DFT results

With HSEsol, we obtain for ferroelectric α-dipotassium tetrabromozincate (P21) a net moment of 0.00 μB/atom. With RPBE, we obtain for Cu3NaS2 (P-42m) (compare: mixture) a band gap in RPBE of 0.76 eV. Calculations on dichromium pentafluoride (Fmmm) with r2SCAN+U yield a largest atomic moment of 2.91 μB, a magnetisation of 0.00 T and a lead of parallel spins over the best other order of -71.5 meV per magnetic atom. In experiments on Cr2F5 (C2/c), the ordered moment is 3.59 μB (for Cr, 2 K, neutron powder diffraction). Calculations on As2PSi3 (Amm2) with DFT (r2SCAN) yield a calculated band gap of 1.56 eV. Calculations on CHfTa (P3m1) with rev-vdW-DF2 yield a density of 13.88 g/cm³, an energy above competing phases of 80 meV/atom and a states at Fermi level of 1.07 per eV per atom. With r2SCAN+U, we obtain for Ni2Pd3Au2O8 (P-1) (remark: the magnetic order is undecided) a lead of parallel spins over the best other order of 1 meV per magnetic atom. Calculations on cadmium pyroborate (P-1) with DFT (r2SCAN) yield a volume of 11.7 Å³/atom. Measurements on it find a volume of 11.68 Å³/atom (293 K, diffraction). With r2SCAN+rVV10, we obtain for O6PoRa2Ti (R3m) an energy of formation of -2.68 eV/atom.